DFT results

Cr2AlC (C2/m) was studied in HSE06 hybrid DFT, where its magnetic moment equals 1.40 Bohr magnetons per atom. Within DFT-LDA, TiV2SnS8 (#10) is found to have a magnetic moment of 0.13 Bohr magnetons per atom. HfTiFe4 (F-43m) was studied in HSE06 hybrid DFT (remark: doubtful), where its magnetic moment equals 1.31 Bohr magnetons per atom. PdCo8 (I4/mmm) (+3% biaxial strain in the (001) plane) was studied in OFR2, where its magnetic moment equals 1.60 Bohr magnetons per atom. CuPtF6 (#148) (-2% axial strain in the [0001] direction) was studied in r2SCAN meta-GGA, where its magnetic moment equals 0.12 Bohr magnetons per atom. Within HSE06 hybrid DFT, Er2SbSe (#166) is found to have a magnetic moment of 1.52 Bohr magnetons per atom. Pt3Ni2Au (P4/mmm) (at 7.5 GPa) was studied in GGA-PBEsol, where its magnetic moment equals 0.35 Bohr magnetons per atom. Within r2SCAN meta-GGA, CrSbF6 (#148) (lattice parameters set to MoSbF6 values) is found to have a magnetic moment of 0.38 Bohr magnetons per atom. TaCo3Zn2 (P4/mmm) was studied in HSEsol (remark: doubtful: the cell isn't fully relaxed), where its magnetic moment equals 0.74 Bohr magnetons per atom. Within r2SCAN+rVV10, MnSc2O (#160) is found to have a magnetic moment of 0.58 Bohr magnetons per atom. Within r2SCAN meta-GGA, Mn2CoSn (#216) (+2% (111) biaxial strain) (remark: doubtful: a reported test of magnetic order or of stability may not show what is said of it) is found to have a magnetic moment of 2.25 Bohr magnetons per atom. Experimentally, unstrained Mn2CoSn (F-43m) has a saturation moment per atom of 0.745 μB (polycrystal, 5 K, SQUID). Within OFR2, YNiSi (#187) (lattice parameters set to YAuSi values) is found to have a magnetic moment of 0.00 Bohr magnetons per atom. Within PBEsol+SOC, Ti3FeRh2 (#123) (lattice parameters set to Zr3FeRh2 values) is found to have a magnetic moment of 0.14 Bohr magnetons per atom. barium hexafluoroiridate(IV) (#166) (-0.75% (11-20) biaxial strain) was studied in DFT-LDA, where its magnetic moment equals 0.12 Bohr magnetons per atom. Within WC, cobalt disilicide (#123) is found to have a magnetic moment of 0.06 Bohr magnetons per atom. Hf2ZrMoSe8 (#12) was studied in r2SCAN+rVV10 (remark: not the ground state; doubtful: two programs disagree under rVV10), where its magnetic moment equals 0.17 Bohr magnetons per atom. Within GGA-PBEsol, AgCuF6 (#148) (-1.2% (11-20) biaxial strain) is found to have a magnetic moment of 0.00 Bohr magnetons per atom. MnIrGa (#107) (lattice parameters set to MnCoGa values) was studied in GGA-PBEsol, where its magnetic moment equals 0.84 Bohr magnetons per atom. ErMnIr4 (F-43m) was studied in GGA-PBEsol (remark: not the ground state), where its magnetic moment equals 1.29 Bohr magnetons per atom. Within HSE06 hybrid DFT, RbNiH (Cmcm) is found to have a magnetic moment of 0.05 Bohr magnetons per atom. Cr6AlSi (#123) was studied in optB88-vdW (remark: doubtful), where its magnetic moment equals 0.59 Bohr magnetons per atom. VMnIrNi (#47) was studied in optB88-vdW (remark: doubtful), where its magnetic moment equals 0.42 Bohr magnetons per atom. Sr2CrO2Cl2 (#139) was studied in HSE06 hybrid DFT (remark: not the ground state), where its magnetic moment equals 0.57 Bohr magnetons per atom. FeRh3Al2 (#123) (-3% axial strain in the [100] direction) was studied in PBEsol+SOC, where its magnetic moment equals 0.67 Bohr magnetons per atom.